Computed values

When AgO in P42/mmc is calculated with MACE-MPA-0 (machine-learned potential), the volume is 14.9 Å³ per atom. Measurements on AgO (C2/c) find a volume of 13.33 Å³/atom (diffraction).